{"compound": "Mg2WB6", "space_group": "P6/mmm", "system": "+2% biaxial strain in the (0001) plane", "method": "DFT (PBEsol)", "lattice constant a [Å]": 3.072, "c-axis lattice parameter [Å]": 10.43, "density [g/cm^3]": 5.795, "average nearest-neighbour interatomic distance [Å]": 1.997, "shortest Mg–neighbor distance in the first coordination shell [Å]": 2.455, "distance from magnesium to the furthest atom in its first coordination sphere [Å]": 2.571}
{"compound": "NbWCr2N2", "space_group": "P4/nmm", "system": "ordering with P4/nmm symmetry, 50% of pairs unlike", "method": "DFT (PBE)", "lattice constant a [Å]": 2.998, "c-axis lattice parameter [Å]": 14.67, "density [g/cm^3]": 10.29, "average nearest-neighbour interatomic distance [Å]": 2.065}
{"compound": "ordered W0.5Mo0.5N", "space_group": "P-3m1", "method": "r2SCAN meta-GGA", "lattice constant a [Å]": 2.847, "c-axis lattice parameter [Å]": 17.21, "density [g/cm^3]": 12.70, "average nearest-neighbour interatomic distance [Å]": 2.171, "shortest N–neighbor distance in the first coordination shell [Å]": 2.163, "distance from nitrogen to the furthest atom in its first coordination sphere [Å]": 2.201}
{"compound": "ordered Mg0.5Cd0.5SnSe2", "space_group": "Cmmm", "system": "-0.8% [001] uniaxial strain", "method": "DFT (PBE)", "lattice constant a [Å]": 8.331, "b-axis length [Å]": 11.72, "c-axis lattice parameter [Å]": 4.112, "density [g/cm^3]": 5.707, "average nearest-neighbour interatomic distance [Å]": 2.897, "shortest Mg–neighbor distance in the first coordination shell [Å]": 2.864}
{"compound": "potassium hexafluoromanganate(IV) (K2MnF6)", "space_group": "P6_3mc", "method": "PBE+U", "lattice constant a [Å]": 5.836, "c-axis lattice parameter [Å]": 9.534, "expt.": "a = 5.719, c = 9.33 Å"}
{"compound": "ZrAl", "space_group": "P4/mmm", "system": "+0.8% [001] uniaxial strain", "method": "r2SCAN meta-GGA", "lattice constant a [Å]": 3.030, "c-axis lattice parameter [Å]": 4.198, "density [g/cm^3]": 5.094, "average nearest-neighbour interatomic distance [Å]": 2.999, "shortest Zr–neighbor distance in the first coordination shell [Å]": 2.999, "distance from zirconium to the furthest atom in its first coordination sphere [Å]": 3.030, "expt.": "unstrained ZrAl (Cmcm): density 5.022 g/cm³ (X-ray density)"}
{"compound": "ordered Hf0.25Zr0.5Ti0.25O2", "space_group": "C222", "system": "+0.8% [001] uniaxial strain", "method": "DFT (PBEsol)", "lattice constant a [Å]": 5.535, "b-axis length [Å]": 10.37, "c-axis lattice parameter [Å]": 5.609, "density [g/cm^3]": 5.540, "average nearest-neighbour interatomic distance [Å]": 2.006, "shortest Zr–neighbor distance in the first coordination shell [Å]": 2.034}
{"compound": "Li2InPb", "space_group": "Fm-3m", "method": "r2SCAN meta-GGA", "lattice constant a [Å]": 6.895, "density [g/cm^3]": 6.805, "average nearest-neighbour interatomic distance [Å]": 2.986, "shortest Pb–neighbor distance in the first coordination shell [Å]": 2.986, "distance from lead to the furthest atom in its first coordination sphere [Å]": 2.986}
{"compound": "trigonal tellurium", "space_group": "P3_121", "method": "DFT (PBEsol)", "lattice constant a [Å]": 4.314, "c-axis lattice parameter [Å]": 5.962, "density [g/cm^3]": 6.616, "average nearest-neighbour interatomic distance [Å]": 2.911, "shortest Te–neighbor distance in the first coordination shell [Å]": 2.911, "distance from tellurium to the furthest atom in its first coordination sphere [Å]": 2.911, "expt.": "a = 4.456, c = 5.927 Å (hexagonal A8, 293 K), density 6.24 g/cm³ (hexagonal (trigonal symmetry), 298 K)"}
{"compound": "ordered IrPtGe0.5Si1.5", "space_group": "Pm", "system": "(001) biaxial strain, ε = +1%", "method": "r2SCAN meta-GGA", "lattice constant a [Å]": 5.550, "b-axis length [Å]": 3.610, "c-axis lattice parameter [Å]": 6.061, "density [g/cm^3]": 12.74, "average nearest-neighbour interatomic distance [Å]": 2.414, "shortest Ir–neighbor distance in the first coordination shell [Å]": 2.392}
{"compound": "Cd3SSeTe", "space_group": "Imm2", "system": "(001) biaxial strain, ε = +2%", "method": "DFT (PBE)", "lattice constant a [Å]": 4.519, "b-axis length [Å]": 4.521, "c-axis lattice parameter [Å]": 18.11, "density [g/cm^3]": 5.168, "average nearest-neighbour interatomic distance [Å]": 2.685, "shortest Te–neighbor distance in the first coordination shell [Å]": 2.835}
{"compound": "ordered Si0.5Ge0.5", "space_group": "R-3m", "system": "(0001) biaxial strain, ε = -0.5%", "method": "DFT (PBEsol)", "lattice constant a [Å]": 3.913, "c-axis lattice parameter [Å]": 19.26, "density [g/cm^3]": 3.929, "average nearest-neighbour interatomic distance [Å]": 2.373, "shortest Ge–neighbor distance in the first coordination shell [Å]": 2.399, "distance from germanium to the furthest atom in its first coordination sphere [Å]": 2.461}
{"compound": "ScGe2SbTe5", "space_group": "P3m1", "system": "+0.8% [1-100] uniaxial strain", "method": "rev-vdW-DF2", "lattice constant a [Å]": 4.238, "c-axis lattice parameter [Å]": 17.02, "density [g/cm^3]": 5.989, "average nearest-neighbour interatomic distance [Å]": 2.930, "shortest Sb–neighbor distance in the first coordination shell [Å]": 2.972, "distance from antimony to the furthest atom in its first coordination sphere [Å]": 3.265}
{"compound": "MgLa2S4", "space_group": "Fd-3m", "method": "DFT (PBEsol)", "lattice constant a [Å]": 11.53, "density [g/cm^3]": 3.731, "average nearest-neighbour interatomic distance [Å]": 2.627, "shortest La–neighbor distance in the first coordination shell [Å]": 2.861, "distance from lanthanum to the furthest atom in its first coordination sphere [Å]": 2.861}
{"compound": "HfW2Mo3N6", "space_group": "P-3m1", "system": "(11-20) biaxial strain, ε = +2.25%", "method": "DFT (PBEsol)", "lattice constant a [Å]": 2.897, "c-axis lattice parameter [Å]": 17.54, "density [g/cm^3]": 12.19, "average nearest-neighbour interatomic distance [Å]": 2.188, "shortest N–neighbor distance in the first coordination shell [Å]": 2.170, "distance from nitrogen to the furthest atom in its first coordination sphere [Å]": 2.288}
{"compound": "chromium ditelluride (CrTe2)", "system": "two-dimensional (2D) nanosheet", "method": "DFT (PBEsol)", "remark": "not the ground state", "lattice constant a [Å]": 3.631, "average nearest-neighbour interatomic distance [Å]": 2.669, "thickness excluding van der Waals radii [Å]": 3.305, "shortest Cr–neighbor distance in the first coordination shell [Å]": 2.669, "distance from chromium to the furthest atom in its first coordination sphere [Å]": 2.669}